Simulation summary

compound  space group  method  V/N [Å3/atom]  experiment
Na₂Cd₁₁  Pm3̄  r2SCAN meta-GGA  22.7  -
Ti₂WSi₆  C222  r2SCAN meta-GGA  13.7  -
Ba₆Mn₅O₁₃  C2  r2SCAN meta-GGA  15.7  -
PdPo₇O₁₆  P1̄  r2SCAN meta-GGA  14.6  -
Ti₂Nb₂Te  P4/nmm  r2SCAN+rVV10  19.8  -
NiAs-type VTe  P6₃/mmc  r2SCAN meta-GGA  22.9  volume 20.61 Å³/atom (diffraction)
Sb₄BO₆(BO₃)  P2₁  HSE06 hybrid DFT  22.8  -
Ba₂BiAlTe₂Se₃  Pnma  r2SCAN meta-GGA  33.6  -
Pd₂H₃  R3̄c  r2SCAN meta-GGA  8.0  -
CaHo₂Te₃  P3̄m1  r2SCAN meta-GGA  29.6  -
Ge₅P₁₂Te₅  Pm  r2SCAN+rVV10  23.8  -
NSOF7  P1  rev-vdW-DF2  14.8  -
Ti₃N₅  P4/nmm  r2SCAN meta-GGA  10.5  -
MgIn₂SnO₆  Ibca  HSE06 hybrid DFT  12.3  -
Te3Se3  R-3  r2SCAN+rVV10  30.9  -
Tl₃PO₄  P6₃  r2SCAN meta-GGA  20.0  -
Fe₇Ni₈Ga  I4/mmm  r2SCAN meta-GGA  11.3  -
LiCuB3N3I2  P2  r2SCAN+rVV10  17.5  -
NaCa2Ga2N2H  I4/mmm  r2SCAN meta-GGA  15.4  -
Na₂Cd₃GeTe₃Se₃  P1  r2SCAN meta-GGA  30.0  -
KFe₂SbO₆  R3̄  r2SCAN+U  15.4  -
Ti11Fe25Ge12  P4/mmm  r2SCAN meta-GGA  11.7  -
YTiTaO6  P-3  r2SCANh  12.4  -
ScTi3B6C  R3m  r2SCAN meta-GGA  9.2  -
Fe₄Co₈Ga₃Ge  R3̄m  r2SCAN meta-GGA  11.4  -
LaCu₂Al₃  P6/mmm  r2SCAN meta-GGA  17.6  -
Pt₃In₂Sb  C2/c  r2SCAN+rVV10  20.1  -
antifluorite K₂O  -  r2SCAN meta-GGA  21.5  volume 22.22 Å³/atom (diffraction)
CaAs₂O₆  C2/c  r2SCAN meta-GGA  15.1  -
W₂CuAl₄Si  Pmm2  r2SCAN meta-GGA  14.2  -
AlHF₂  C2/c  r2SCAN meta-GGA  10.2  -
CH₂O₂F₂·HF  P1̄  r2SCAN0  9.7  -